First-principles data

Compound, Space group, Case, Method, Remark, E_form [eV per atom], expt.
MnTlF5, "Pnma, orthorhombic", -, PBE+U, -, -2.48, -
Cd3SeTe2, "I-4m2, tetragonal", -, GGA-PBEsol, -, -0.43, -
Ga2PAs, "R-3m, rhombohedral", -, GGA-PBEsol, -, -0.06, -
B4N3P, Imm2, -, DFT-LDA, doubtful: it includes the strain energy of another functional's geometry, -0.82, -
AlSc2N3, "Immm, orthorhombic", -, PET-OMat-S (machine-learned potential), -, -1.64, -
Hf3TiS5Se3, "P3m1, trigonal", -, rVV10, -, -1.47, -
InSc2BN4, "Cm, monoclinic", -, MACE-MPA-0 (machine-learned potential), -, -0.85, -
Mg3CdF8, "C2/m, monoclinic", -, WC, -, -3.26, -
BAs, "P6_3/mmc, hexagonal", -, GGA-PBE, -, 0.98, -
Be3Cd4SeTe6, "Cm, monoclinic", -, GGA-PBEsol, -, -0.36, -
Cs2ZrBr3I3, R3m, -, MACE-MPA-0 (machine-learned potential), -, -1.64, -
Co4ZnPb, P-6m2, -, GGA-PBEsol, doubtful: it includes the strain energy of another functional's geometry, 0.45, -
Pb2ZrTiO6, "P4/mmm, tetragonal", -, r2SCAN meta-GGA, doubtful: it includes the strain energy of another functional's geometry, -2.62, -
Ba2TiSnO6, P4/mmm, -, WC, doubtful: it includes the strain energy of another functional's geometry, -2.84, -
TiTa, "R-3m, rhombohedral", -, GGA-PBEsol, -, 0.15, -
Pb2RuSnO6, C2/m, -, GGA-PBE, doubtful: it includes the strain energy of another functional's geometry, -1.06, -
Li2ScInO4, "I-4m2, tetragonal", -, GGA-PBEsol, -, -2.40, -
MoAlN, P4/nmm, -, r2SCAN meta-GGA, doubtful: it includes the strain energy of another functional's geometry, -0.21, -
GeSi2C2Sn, "P3m1, trigonal", -, GGA-PBE, doubtful: it includes the strain energy of another functional's geometry, 0.11, -
Co5Ge2Si3, P4/mmm, -, GGA-PBE, doubtful: it includes the strain energy of another functional's geometry, -0.25, -
Ga8Te3Se3S2, "P3m1, trigonal", -, MACE-MPA-0+D3(BJ) (machine-learned potential), -, -0.49, -
Sc2O3, P-3m1, -, GGA-PBEsol, -, -3.55, "Sc2O3 (Ia-3): formation enthalpy -1908 kJ/mol (298 K, Kubaschewski thermochemical tables)"
Ta2CN, "Cm, monoclinic", -, r2SCAN meta-GGA, -, -0.84, -
Mg4As2O9, "P-3, trigonal", "P-3 chemical order, 25% hetero-pairs", r2SCAN meta-GGA, doubtful: it includes the strain energy of another functional's geometry, -1.88, -